First-principles data

When LiAlC (R-3m) is calculated with r2SCAN, the compression modulus is 112 GPa. We ran r2SCAN+rVV10 on La2Zr2O7 (Fd-3m) and found that its ΔE_f is -3.85 eV per atom. When it is measured, the formation enthalpy is -4102 kJ/mol (powder, 298 K, high-temperature oxide melt drop solution calorimetry). When Sr3GaSb3 (No. 14) is calculated with HSE06, the theoretical minimum direct band gap is 0.89 eV. We ran r2SCAN on the (310) surface of Co5SiB2 (I4/mcm) and found that its surface energy σ is 2.59 J/m^2. When Rb2GeCl4 (No. 18) is calculated with r2SCAN+rVV10, the G-modulus is 7 GPa and the E is 19 GPa. When BiHfS3Cl (No. 62) is calculated with r2SCAN+rVV10, with faces that a learned potential relaxed and DFT didn't, the formation energy of a 5 nm nanoparticle from MLIP-relaxed slabs (no DFT relaxation) is -1.203 eV per atom. When the (221) face of Pt5Ga3 (No. 65) is calculated with r2SCAN, the workfunction is 5.08 eV. We ran r2SCAN on Mg2PdF6 (No. 136) and found that its mass density is 4.17 g/cm³, its E_hull (compound itself excluded from the hull) is 20 meV/atom and its cohesive energy E_c is 4.43 eV per atom. When Al2SbTe (No. 164) is calculated with r2SCAN+rVV10, the ΔE_f is -0.29 eV per atom. We ran r2SCAN on the (110) face of Dy2Mn2O7 (No. 227) (remark: may be polar) and found that its surface energy σ is 1.58 J/m^2. When PbSc2O4 (No. 62) is calculated with DD-r2SCANH with spin-orbit coupling, the difference between the lowest direct and fundamental band gaps (E_dir − E_g) in DD-r2SCANH is 0.31 eV. We ran r2SCAN+rVV10 on CsZn3I7 (No. 156) and found that its ΔE_f is -0.85 eV per atom. When the (001) surface of RaBa12O6(O2)7 (I4/mmm) is calculated with HSE06, as a correction to r2SCAN, the HSE06 ionization potential is 3.14 eV and the depth of the HSE06 conduction band minimum below the vacuum level is 0.21 eV. When CsSc6In7Te14 (No. 148) is calculated with r2SCAN+rVV10, the total magnetic moment per atom is 0.00 μB per atom. We ran an estimate of Ce³⁺'s light (r2SCAN+U ΔSCF and a learned potential's force constants) on Ba2YAlO5 (No. 11) and found that its predicted Stokes shift ΔS of the Ce³⁺ activator is 0.37 eV and its estimated FWHM of each of the two Ce³⁺ emission bands at 300 K is 258 meV. When Rb2WS4 (No. 12) is calculated with r2SCAN+rVV10, the G-modulus is 7 GPa and the E is 17 GPa. When Hf4Ge4H (No. 160) is calculated with r2SCAN, the ΔE_f is -0.51 eV per atom. When MgBe2Te3 (No. 36) (start: r²SCAN, carriers: holes) is calculated with G0W0@r2SCAN, the m_h* (G0W0, lightest direction) is 0.44 m_e, the maximum directional hole effective mass (G₀W₀) is 0.88 m_e, the assured m*_DOS,h (G₀W₀) is 0.56 m_e, the hole Fermi-surface complexity factor from one-shot GW is 0.9 and the assured hole complexity factor (G0W0) is 0.9. When the (111) face of double perovskite Eu2HoTaO6 is calculated with r2SCAN, the surface energy σ is 1.29 J/m^2. We ran r2SCAN on GdTe (Fm-3m) and found that its mass density is 7.84 g/cm³, its cohesive energy E_c is 4.71 eV per atom and its N(E_F) is 0.649 per eV per atom. We ran G0W0@r2SCAN on orthorhombic LaGaO3 (Pnma) and found that its theoretical fundamental band gap from G₀W₀ is 5.92 eV. In experiments on it, the band gap is 4.4 eV. When Nb6As2S7 (No. 189) is calculated with B3LYP, the total magnetic moment per atom is 0.00 μB per atom. When NaBiNi2Te2 (No. 194) is calculated with r2SCAN (remark: the magnetic order is undecided), the total magnetic moment per atom is 0.03 μB per atom. We ran r2SCAN on the (110) face of La2Mo3O12 (No. 15) and found that its ionization energy is 8.29 eV.